Simulation summary

rSCAN predicts that the silver cobalt rhodium fluoride AgCoRhF6 in P312 (remark: doubtful: it includes the strain energy of another functional's geometry) has a ΔH_f of -1.76 eV/atom.

LDA predicts that intermetallic Ti6ZnBi2 in P-62m (remark: doubtful: it includes the strain energy of another functional's geometry) has a ΔH_f of -0.15 eV/atom.

r2SCAN gives the mercury beryllium sulfide Hg3BeS4 in R3m a ΔH_f of -0.34 eV/atom.

r2SCAN gives intermetallic Mg5Sn3 in P4/mmm a ΔH_f of -0.05 eV/atom.

PBEsol gives D022 TiAl3 in I4/mmm a ΔH_f of -0.41 eV/atom. In the lab, it shows a formation enthalpy of -34 kcal/mol, or -0.369 eV/atom.

r²SCAN+D3(BJ)-ATM predicts that intermetallic Pd4In3 in R-3 (remark: doubtful: it includes the strain energy of another functional's geometry) has a ΔH_f of -0.58 eV/atom.

SevenNet-0 (machine-learned potential) predicts that RbYbSe2 in R-3m (remark: doubtful: it relaxed to a cell whose proportions differ from the given one's by over 8%) has a ΔH_f of -1.31 eV/atom.

r2SCAN gives intermetallic BaHgPb in P63/mmc a ΔH_f of -0.64 eV/atom.

rev-vdW-DF2 gives GaAlBi2 in P63mc a ΔH_f of 0.21 eV/atom.

SevenNet-0+D3(BJ) (machine-learned potential) gives bismuth selenochloride in P21/m (remark: doubtful: it relaxed to a cell whose proportions differ from the given one's by over 8%) a ΔH_f of -0.77 eV/atom.

WC gives intermetallic ZrAgSn in P-62m (remark: doubtful: it includes the strain energy of another functional's geometry) a ΔH_f of -0.27 eV/atom.

optB86b-vdW predicts that intermetallic CeNi in Pm-3m has a ΔH_f of -0.21 eV/atom. Experimentally, CeNi (Cmcm) has a formation enthalpy of -60.6 kJ/mol (powder, high-temperature direct synthesis calorimetry).

PBEsol gives the yttrium scandium aluminum nitride YSc2AlN4 in Pmmm a ΔH_f of -1.73 eV/atom.

r2SCAN predicts that the gold copper lead telluride Au2CuPbTe4 in I-42m has a ΔH_f of -0.09 eV/atom.

r2SCAN gives the iron germanide Fe5Ge3 in I4/mcm a ΔH_f of 0.06 eV/atom.

r²SCAN+D4 predicts that Cd3PCl3 in Pm has a ΔH_f of -0.92 eV/atom.